DFT results

Q: What does mBJ give for GeSe6Sn2 (space group C2/m, no. 12) (+2.4% biaxial strain in the (001) plane, other dimensions held)?
A: The calculated E_g (direct) is 0.709 eV.

Q: What does LAK give for Pb3Se2SnTe2 (space group C2/m, no. 12)?
A: The calculated E_g (direct) is 0.683 eV.

Experimentally, unstrained LiNbO3 (R3c) has a smallest direct gap of 4.12 eV (optical absorption).
Q: What does HSE06@PBE give for ferroelectric LiNbO3 (space group R3c, no. 161) (+1.6% uniaxial strain along [0001], other dimensions held)?
A: The calculated E_g (direct) is 5.446 eV.

Q: What does r2SCAN give for Al2InP3 (space group I-4m2, no. 119)?
A: The calculated E_g (direct) is 2.123 eV.

Task: estimate the PBE0@PBE result for BInN2 (space group Pmn21, no. 31).
Answer: calculated E_g (direct) 2.881 eV

When BrCu (F-43m) at ambient pressure is measured, the band gap is 2.94 eV (298 K).
Task: estimate the HSE06 result for SC16 BrCu (at 2 GPa).
Answer: calculated E_g (direct) 1.815 eV

Q: What does PBEsol give for ordered Sc0.6In0.4N (space group R-3m, no. 166)?
A: The calculated E_g (direct) is 1.780 eV.

Q: What does HSE06@PBE give for AlTaO4 (space group I41md) (+1.5% biaxial strain in the (001) plane)?
A: The calculated E_g (direct) is 4.656 eV.

Task: estimate the PBE result for ordered KBr0.5I0.5 (space group P4/mmm, no. 123).
Answer: calculated E_g (direct) 3.352 eV

Task: estimate the mBJ result for ScAlGa2N4 (space group R3m) (+0.8% biaxial strain in the (0001) plane).
Answer: calculated E_g (direct) 3.017 eV

Q: What does HSE06@PBE give for NaTlSb2Se4 (space group C2/m) (-1% uniaxial strain along [001]) (remark: doubtful)?
A: The calculated E_g (direct) is 0.965 eV.

Task: estimate the PBE+D3(BJ) result for Mg2Hg2Se3Te (space group P3m1) (remark: doubtful: the gap is so narrow that the bands may be crossed or inverted).
Answer: calculated E_g (direct) 0.092 eV